Simulation summary

FeNbSb in F-43m was studied in MS2, where its bulk modulus equals 181 GPa. Within PBEsol, Reuss's bound at 300 K, on the crystal relaxed again in that, cubic Laves phase Al2Ce is found to have a bulk modulus of 73 GPa. As measured, it has a bulk modulus of 63 GPa (C15 Laves, powder, 298 K, methanol-ethanol medium, high-pressure XRD). wolframite NbInO4 was studied in revTPSS, where its bulk modulus equals 168 GPa. When NbInO4 (P2/c) is measured, the bulk modulus is 179 GPa (powder, synchrotron X-ray diffraction under pressure). Within RPBE, pyrope (Al2Mg3Si3O12) is found to have a bulk modulus of 145 GPa. As measured, it has a bulk modulus of 172.8 GPa (295 K, Voigt-Reuss-Hill average of measured elastic constants). ilmenite TiFeO3 was studied in r²SCAN, where its bulk modulus equals 203 GPa. Measurements on it find a bulk modulus of 170 GPa (ilmenite, 298 K). diopside (MgCaSi2O6) in C2/c was studied in rVV10, where its bulk modulus equals 111 GPa. Experiment gives MgCaSi2O6 (C2/c) a bulk modulus of 111.2 GPa (diopside). Within vdW-DF3-opt2, body-centered orthorhombic BeH2 is found to have a bulk modulus of 27 GPa. chalcopyrite GaCuS2 was studied in PET-MAD, Reuss's bound at 300 K, on a structure that the potential relaxed and DFT didn't, where its bulk modulus equals 75 GPa. In experiments on GaCuS2 (I-42d), the bulk modulus is 96 GPa (chalcopyrite). Within HSE06+D3, AlB2-type CrB2 in P6/mmm is found to have a bulk modulus of 261 GPa. In experiments on it, the bulk modulus is 240.2 GPa (single crystal, 300 K, rectangular parallelepiped resonance). Within PBEsol, Zr2La2O7 in Fd-3m is found to have a bulk modulus of 169 GPa. In the lab, Zr2La2O7 (Fd-3m) shows a bulk modulus of 171 GPa (pyrochlore, 298 K, value for fully dense material, ultrasonic pulse-echo). antifluorite Be2B was studied in BLYP, where its bulk modulus equals 142 GPa. In the lab, it shows a bulk modulus of 124 GPa (298 K, adiabatic). Within MS2, B1 BaS is found to have a bulk modulus of 45 GPa. Measurements on BaS (Fm-3m) find a bulk modulus of 55.6 GPa.